## C6Br4O6Ru2 (space group C2/m, No. 12)
GW (G₀W₀@HSE06) results
calculated smallest direct gap: 5.252 eV

## Cd6ZrO8 (space group Fm-3m, No. 225), pressure: 2 GPa
HSE06 results
calculated smallest direct gap: 1.601 eV

## ordered Cs0.5K0.5HBr2 (space group I422, No. 97)
SCAN results
calculated smallest direct gap: 5.094 eV

## CaF2 (space group P42/mnm, No. 136)
DD-RSH-CAM results
calculated smallest direct gap: 13.49 eV
expt.: CaF2 (Fm-3m): smallest direct gap 12.1 eV (far-UV reflectance)

## Rb6H4ClF (space group C2/m, No. 12), lattice fixed to that of K6H4ClF
GW (G₀W₀@r2SCAN) results
calculated smallest direct gap: 6.006 eV

## MgCdSe2 (space group I-42d)
HSE06 results
calculated smallest direct gap: 2.505 eV

## C14H14Cl2N2OZn (space group P-1, No. 2), pressure: 2 GPa
HSE06+D3(BJ) results
calculated smallest direct gap: 2.649 eV

## TlInF2 (space group Amm2, No. 38)
DD-r2SCANH results
calculated smallest direct gap: 2.953 eV

## Ga2Zn2O5 (space group P-3m1, No. 164)
RS-DDH results
calculated smallest direct gap: 3.825 eV

## Pb4CdS2Se3 (space group R3m), at 8 GPa
optB88-vdW results
calculated smallest direct gap: 0.229 eV

## Ge2PN3 (space group P21, No. 4)
GW (G₀W₀@HSE06) results
calculated smallest direct gap: 2.680 eV
median energy of the optical transitions: 6.108 eV

## Cu2CdGeTe4 (space group I-4)
HSEsol results
calculated smallest direct gap: 0.475 eV